{"formula": "tetragonal BeCdSe2", "sg": "No. 122", "xc": "PET-MAD-S 1.6 (machine-learned potential)", "remark": "without LO-TO splitting", "ω_max(Γ) [cm⁻¹]": 496}
{"formula": "V3Nb3Ge2Si", "sg": "P-62m", "xc": "PBEsol", "density of states within about 0.2 eV of the Fermi energy [states/eV per atom]": 0.886, "near-EF spin polarization [%]": -27.49, "largest on-site spin moment [μB]": 0.776}
{"formula": "ScB12", "sg": "Fm-3m", "case": "at 3 GPa", "measured": "ScB12 (Fm-3m) at ambient pressure: volume = 7.80 Å³/atom (diffraction)", "xc": "MACE-MPA-0 (machine-learned potential)", "mean atomic volume [Å³/atom]": 7.7}
{"formula": "hexagonal BaAgBi", "sg": "No. 194", "case": "-1.5% biaxial strain in the (11-20) plane", "xc": "PBEsol", "ΔE vs. the undeformed cell [meV atom⁻¹]": 3.489, "average in-plane stress (σxx + σyy)/2 (tensile > 0) [GPa]": -1.146}
{"formula": "B2 PuS", "xc": "SOGGA", "magnetic moment [μ_B/atom]": 2.88}
{"formula": "rhombohedral CrHgO2", "sg": "No. 166", "case": "on the lattice of CrZnO2", "xc": "r2SCAN", "density of states within about 0.2 eV of the Fermi energy [states/eV per atom]": 0.309, "mean magnitude of the group velocity on the Fermi surface [10⁵ m/s]": 3.547, "near-EF spin polarization [%]": 63.58, "largest on-site spin moment [μB]": 2.735}
{"formula": "orthorhombic IrCuS4", "sg": "No. 65", "xc": "PBEsol", "formation enthalpy [eV per atom]": -0.05}
{"formula": "Hf2Nb3Te4", "sg": "Cm", "xc": "r2SCAN", "density of states within about 0.2 eV of the Fermi energy [states/eV per atom]": 0.399}